Compound & Symmetry & Method & Result & experiment \\
\hline
orthorhombic benzene (C6H6) & - & r²SCAN+rVV10 shifted to the HSE06 gap & refractive index at long wavelengths 1.75; electronic permittivity 3.06; refractive index at 589 nm 1.79; birefringence at long wavelengths 0.149; birefringence at 589 nm 0.165; Abbe number 25 & C6H6 (Pbca): refractive index 1.62 (film, at 670 nm, 100 K, two-angle laser interferometry) \\
Y3RhPt2InSn2 & Amm2 & r2SCAN & states at the Fermi level per eV per atom of its element (Sn 5p) 0.34 & - \\
LiPtGa2 & Fm-3m & r2SCAN & reflectance (450 nm) 43 %; reflectance (550 nm) 46 %; reflectance (633 nm) 58 %; reflectance (650 nm) 60 % & - \\
orthorhombic perovskite MgTiO3 & Pnma & r2SCAN & quadrupole coupling size (Ti) 12.5 MHz; highest NQR line (Ti) 2.66 MHz & - \\
TiRu7O16 & Immm & r2SCAN & electrons per atom (filled shells, Ti 3d) 1.9; band centre from the Fermi level (filled shells, Ti 3d) -4.74 eV; electrons per atom (filled shells, Ru 4d) 5.9; band centre from the Fermi level (filled shells, Ru 4d) -3.38 eV; electrons per atom (filled shells, O 2p) 4.8; band centre from the Fermi level (filled shells, O 2p) -4.72 eV & - \\
Pu3Al & Pm-3m & r2SCAN & shear modulus 39.6 GPa; Young's modulus 97.4 GPa; Poisson ratio 0.23; density 12.6 g/cm³; hydrostatic bulk modulus 60.0 GPa; universal anisotropy index 0.21 & Pu3Al (SrPb3 type, P4/mmm): density 13.45 g/cm³ (X-ray diffraction) \\
rhombohedral Th2Co7 & - & r2SCAN & electrons per atom (filled shells, Th 6d) 3.2; band centre from the Fermi level (filled shells, Th 6d) -2.96 eV; electrons per atom (filled shells, Th 5f) 0.7; band centre from the Fermi level (filled shells, Th 5f) -1.82 eV; electrons per atom (filled shells, Co 3d) 7.8; band centre from the Fermi level (filled shells, Co 3d) -2.43 eV & - \\
KLiNp2Te4 & Cmcm & r²SCAN+rVV10 & magnetisation 0.35 T & - \\